Compound; Space group; System; Theory; Remark; Result; experiment
IrKCs2F6 (110) surface; Fm-3m; 12.8 Å film; HSE06 hybrid DFT; -; electron affinity 1.5 eV; -
PdAu3Al; C2/m; (001) surface, 18.4 Å film; HSE06 hybrid DFT; -; density of states within about 0.2 eV of the Fermi level 0.273 states/eV per atom; -
In3Hg2Li3SeS7; P1; -; HSE06 hybrid DFT; -; formation energy -0.9 eV per atom; -
AlGaNP; Pmc2_1; point defect S_N, 1 in 8; MACE-MPA-0 (machine-learned potential); -; substitution energy -0.1 eV; -
high-pressure Ama2 LiBH4; -; neutral point defect V_Li, 48-atom cell, from the pure elements; r2SCAN meta-GGA; doubtful: it includes the strain energy of another functional's geometry; formation energy 5.0 eV; -
Ir2Al3; P-3m1; neutral Al-on-Ir antisite, 45-atom cell; optB88-vdW; -; density of states within about 0.4 eV of the Fermi level 0.455 states/eV per atom; -
MgPtCuIn; F-43m; (110) surface, 6.7 Å film; r2SCAN meta-GGA; -; density of states within about 0.2 eV of the Fermi level 0.403 states/eV per atom; -
BaYAg2; P4/mmm; (110) surface, 10.6 Å film; DFT (PBEsol); -; density of states within about 0.2 eV of the Fermi level 0.954 states/eV per atom; -
Cu2Au5 (001) surface; C2/c; 10.8 Å film; DFT (PBEsol); doubtful: the cells may differ in a second way, such as a distortion that only some of them made, so their differences needn't come from the stated change; surface energy 1.2 J/m²; -
PdSr2; I4/mmm; point defect Pt_Pd, 1 in 9; DFT (PBEsol); -; density of states within about 0.4 eV of the Fermi level 0.632 states/eV per atom; -
ordered Rb0.5Na2.5As; P3m1; -; r2SCAN meta-GGA; -; median energy of the optical transitions 2.950 eV; -
Pb4SnSe4Te; R-3m; -; PET-MAD-S 1.6 (machine-learned potential); -; "elastic constant C44 36.48 GPa; Poisson's ratio (Hill average) 0.289; longitudinal speed of sound in a polycrystal 3.141 km/s; transverse speed of sound in a polycrystal 1.712 km/s; elastic Debye temperature 182.4 K"; Pb0.8Sn0.2Se0.8Te0.2 (alloy, Fm-3m): Debye temperature 189.3 K (from elastic constants, from measured sound speeds)
Cs2BaCd2Se4; C2/m; (010) surface, 6.7 Å film; HSE06 hybrid DFT; -; computed band gap 1.2 eV; -
Cd2MgSe2Te (11-20) surface; P3m1; 6.6 Å film; DFT (PBEsol); -; surface energy 0.4 J/m²; -
AuTa8; C2/m; -; EAM (force field); -; volume 18 Å³ per atom; -
Ag3Au2Mg4; P-3m1; neutral point defect V_Ag (14-fold site), 36-atom cell, from the pure elements; PET-OMat-S (machine-learned potential); -; formation energy 0.6 eV; -